DFT results

[DFT (PBE)] Ta₂LuYO₈ (C2, No. 5): a-axis lattice constant = 6.983 Å, unit-cell parameter b = 10.98 Å, cell parameter along the c axis = 5.072 Å, ρ = 8.505 g/cm^3, avg. NN distance r_NN = 1.972 Å, β angle of the conventional unit cell = 130.8 °
[DFT (PBEsol)] SnSiO4 (F-43m): ν_H = 0.403, aggregate compressional wave velocity V_P = 7.323 km/s, aggregate shear-wave velocity V_S = 2.953 km/s, Debye temperature from elastic constants = 353.2 K
[DFT (PBE)] Hg3SSeTe (P3m1): bulk modulus = 41 GPa
[optB86b-vdW] Ni₂Pt (Immm, No. 71), -3% uniaxial deformation along [100]: D(E) averaged from about 0.2 eV below to about 0.2 eV above E_F = 1.534 states/eV per atom, average electron speed at the Fermi level = 2.676 10⁵ m/s, spin polarization ratio near the Fermi energy = -66.62 %, largest on-site spin moment = 0.660 μB
[WC] GaScBa₂O₄F₂ (I4/mmm, No. 139): calculated direct gap E_g,dir = 3.303 eV
[EAM (force field)] Ni₉PtFe₂ (P4/mmm, No. 123): shear modulus (VRH average) = 70.75 GPa, Young's modulus (Voigt–Reuss–Hill average) = 187.2 GPa, elastic stiffness c11 = 228.1 GPa, elastic stiffness c12 = 150.4 GPa, elastic stiffness c13 = 154.3 GPa, elastic stiffness c33 = 211.7 GPa
[DFT (PBE)] HfTi₂Sr₃O₉ (P4/mmm, No. 123): atomic volume = 13.0 Å³/atom
[DFT (PBEsol)] VWO₄ (I4̄m2, No. 119), at a pressure of 5 GPa: D(E) averaged from about 0.2 eV below to about 0.2 eV above E_F = 0.321 states/eV per atom
[DFT (PBE)] Ti₂MoN₃ (P3̄m1, No. 164) (remark: without LO-TO splitting): highest phonon wavenumber at q = 0 (without LO–TO splitting) = 580 cm-1
[SevenNet-l3i5 (machine-learned potential)] CuAu-ordered silver indium disulfide: energy difference ΔE with respect to the I4̄2d ordered configuration = 9.130 meV atom⁻¹
[GLLB-SC] rock-salt CaSe (Fm-3m): reciprocal of the direction-averaged inverse hole effective mass = 0.491 m_0
[PET-OMat-S (machine-learned potential)] Au10InBi (C2): shear modulus (VRH average) = 15.01 GPa, Young's modulus (Voigt–Reuss–Hill average) = 43.07 GPa
[PET-OMAD-S (machine-learned potential)] AlGa₂P₂As (P3m1, No. 156): formation energy per atom = -0.41 eV per atom
[GW (G₀W₀@PBE)] ordered Si₀.₇₅Ge₀.₂₅O₂ (Cmmm, No. 65): calculated band gap E_g = 6.19 eV
[GLLB-SC] AlScSi₂O₇ (C2, No. 5), (100) in-plane biaxial strain of -1.5%: reciprocal of the direction-averaged inverse hole effective mass = 2.623 m_0
[DFT (PBEsol)] ordered NbAs₀.₂₅P₀.₇₅ (Pmm2, No. 25), (001) in-plane biaxial strain of -1%: atomic volume = 15.8 Å³/atom
[DFT (PBE)] CoPO₄ (cobalt(III) phosphate) (P3₁21, No. 152): ρ = 2.941 g/cm^3, avg. NN distance r_NN = 1.601 Å, a-axis lattice constant = 5.159 Å, cell parameter along the c axis = 11.31 Å, average distance from the Co site to its 4 nearest neighbors = 1.862 Å
[HSEsol] SiGe₁₁ (P3m1, No. 156) (remark: doubtful: the step to a band edge, which was taken from another method's bands, may not hold here): calculated band gap E_g = 0.15 eV
[rVV10] SnO (tin(II) oxide) (Cmce, No. 64): a-axis lattice constant = 4.620 Å, unit-cell parameter b = 5.315 Å, cell parameter along the c axis = 12.23 Å, ρ = 5.957 g/cm^3, avg. NN distance r_NN = 2.183 Å; vs measured: SnO (P4/nmm): density 6.45 g/cm³ (given as specific gravity)
[HSE06@PBE] NbNaO₂ (P6₃/mmc, No. 194): calculated band gap E_g = 2.15 eV
[DFT (PBE)] NbRuSr₂O₆ (I4/m, No. 87), (001) in-plane biaxial strain of -0.75%: magnetic moment per atom = 0.09 Bohr magnetons per atom
[r2SCAN+D3(BJ)] VOCl (vanadium oxymonochloride) (Pmmn, No. 59): a-axis lattice constant = 3.320 Å, unit-cell parameter b = 3.739 Å, cell parameter along the c axis = 7.889 Å, ρ = 3.472 g/cm^3, avg. NN distance r_NN = 2.094 Å, minimum first-shell distance around V = 1.957 Å; vs measured: a = 3.3, b = 3.78, c = 7.91 Å (diffraction, on the paper's own axes), density 3.45 g/cm³ (TiOCl type, single crystal, calculated from lattice constants, X-ray)
[DFT (PBE)] TaSi5C6 (P3m1), +2% biaxial strain in the (0001) plane: calculated band gap E_g = 0.00 eV
[MACE-MPA-0 (machine-learned potential)] GaAgSeTe (Cc, No. 9), (001) in-plane biaxial strain of -2.4%: atomic volume = 28.3 Å³/atom